DFT results

At the optPBE-vdW level, Fe4Ga3Ge in R3, rhombohedral shows a total magnetic moment per atom of 0.8 μB/atom.

According to HSE06, Ba2MnIn2O6 in R-3m has a largest local spin magnetic moment μ_spin of 3.075 μB.

At the HSE06 level, CaPb2Se3 in I4/mmm shows a calculated bandgap of 1.4 eV.

According to MVS, TaRhAu in I4mm has a density of states N(E) averaged over approximately E_F ± 0.2 eV of 0.539 states/eV per atom and a mean magnitude of the group velocity on the Fermi surface of 3.791 10⁵ m/s.

At the HSE06 level, BaCoS2O8 in R-3, rhombohedral shows a calculated bandgap of 5.0 eV.

At the SCAN+rVV10 level, Y2O in P-3m1 shows a ΔH_f of -2.1 eV/atom.

According to r2SCAN+rVV10, ZrSnSe2Te2 in P2/m, monoclinic has a density of states N(E) averaged over approximately E_F ± 0.2 eV of 0.302 states/eV per atom, an isotropic shear modulus μ (Hill approximation) of 12.43 GPa, a modulus of elasticity (Hill average) of 32.41 GPa and a Poisson's ratio from the Hill-averaged bulk and shear moduli of 0.304.

According to TM, W (tungsten) in Im-3m, cubic (-1.5% [110] uniaxial strain, lateral dimensions fixed) has a calculated bandgap of 0.0 eV. In the lab, unstrained W (Im-3m) shows a band gap of 0 eV (a metal, no gap).

At the r²SCAN level, MgCdY6Zn4 in P4/mmm shows a compression modulus of 59 GPa.

According to PBEsol, Mo3RuIrPt in Amm2 (+2.4% uniaxial strain along [001]) has a density of states N(E) averaged over approximately E_F ± 0.4 eV of 0.788 states/eV per atom and a uniaxial stress σ (positive in tension) of 7.890 GPa.

At the PBEsol level, Au3Ni4In2 in C2/m, monoclinic ((001) plane strained biaxially by -1%) shows an atomic volume of 14 Å3/atom.

According to SOGGA, HfTa2CrC4 in C2/m, monoclinic (remark: doubtful: it includes the strain energy of another functional's geometry) has a ΔH_f of -0.5 eV/atom.